compound & symmetry & system & theory & remark & result & measured \\
\hline
Cd$_3$Zn$_2$Te$_5$ & R3m & uniaxially strained by +3% along [11$\bar{2}$0], zero transverse strain & HSEsol & - & calculated smallest direct gap 1.466 eV; energy relative to the unstrained cell 6.204 meV/atom; uniaxial stress, positive in tension 2.066 GPa & Zn0.40Cd0.60Te (alloy, F-43m): band gap 1.84 eV (film, 4.5 K, exciton photoluminescence plus binding energy) \\
alpha-GeSe & Pnma & ε_[010] = +0.5%, uniaxial & r²SCAN+rVV10 & - & calculated smallest direct gap 1.048 eV & unstrained GeSe (Pnma): smallest direct gap 1.15 eV (single crystal, room-temperature absorption) \\
K2MgSnTe4 & I-42m & - & DFT (PBEsol) & - & calculated smallest direct gap 0.944 eV & - \\
BaBePH & P3m1 & - & r²SCAN0 & - & calculated smallest direct gap 3.647 eV & - \\
LiZrRhSn & F$\bar{4}$3m & (001) in-plane biaxial strain of -2.25%, no out-of-plane cell relaxation & GW (G₀W₀@HSE06) & - & calculated smallest direct gap 2.252 eV & - \\
CaAg$_2$GeS$_4$ & I222 & ε_[100] = +1.5%, uniaxial & evGW0@r²SCAN & - & calculated smallest direct gap 2.158 eV & - \\
Mg$_3$Cd$_3$S$_4$Te$_2$ & P3m1 & lattice parameters set to Mg$_3$Zn$_3$S$_4$Te$_2$ values & HISS & - & calculated smallest direct gap 1.782 eV & - \\
MgLaAgP2 & P3m1 & - & PBE0 & - & calculated smallest direct gap 2.731 eV & - \\
AgNbO$_3$ & R$\bar{3}$c & - & DD-r²SCANH & - & calculated smallest direct gap 2.418 eV & AgNbO3 (Pbcm): band gap 2.8 eV (polycrystal, UV-vis absorption) \\
BaB2HfO6 & R-3 & -1% uniaxial strain along [11-20] & AK13 & - & calculated smallest direct gap 5.845 eV & - \\
RbNaLiP & R3m & - & WC & doubtful: the gap is so narrow that the bands may be crossed or inverted & calculated smallest direct gap 0.071 eV & - \\
NaHSe & R$\bar{3}$m & - & HSE06 hybrid DFT & - & calculated smallest direct gap 3.552 eV & - \\
Ba$_2$SrZnS$_4$ & Cmmm & - & DFT (PBEsol) & - & calculated smallest direct gap 1.173 eV & - \\
Be2Hg2STe3 & Pmm2 & -3% biaxial strain in the (001) plane & DFT (PBEsol) & doubtful: the gap is so narrow that the bands may be crossed or inverted & calculated smallest direct gap 0.085 eV & - \\
LaInSe$_2$ & Pmn2$_1$ & - & HSE06 hybrid DFT & - & calculated smallest direct gap 1.719 eV & - \\
Ga$_3$Al$_3$TeSe$_2$S$_3$ & P31m & (0001) in-plane biaxial strain of +2%, no out-of-plane cell relaxation & HSE06+D3(BJ) & - & calculated smallest direct gap 2.044 eV; energy relative to the unstrained cell 7.698 meV/atom; mean in-plane stress, positive in tension 2.549 GPa & - \\
LiTiRhPb & F$\bar{4}$3m & - & GW (G₀W₀@PBEsol) & - & calculated smallest direct gap 1.712 eV & - \\
Li$_2$CdSnTe$_4$ & I$\bar{4}$2m & - & HSE06 hybrid DFT & - & calculated smallest direct gap 1.615 eV; hole mass (harmonic mean over directions) 0.366 m_e & - \\
CdSiPAs & I2$_1$2$_1$2$_1$ & - & mBEEF & - & calculated smallest direct gap 1.748 eV & - \\
PbMg$_4$Te$_3$Se$_2$ & C2/m & - & r²SCAN+SOC & - & calculated smallest direct gap 1.424 eV & - \\
RbKLi2Se2 & P4mm & on the lattice of RbKLi2S2 & HSE06 hybrid DFT & - & calculated smallest direct gap 3.960 eV & - \\
Mg$_4$SnTe$_5$ & Immm & - & r²SCAN+rVV10 & doubtful: the gap is so narrow that the bands may be crossed or inverted & calculated smallest direct gap 1.193 eV & - \\
Ca$_3$P$_2$O$_8$ & C2/m & - & r2SCAN meta-GGA & - & calculated smallest direct gap 6.301 eV & - \\
LuCdPO & R$\bar{3}$m & - & HSE12 & - & calculated smallest direct gap 1.529 eV & - \\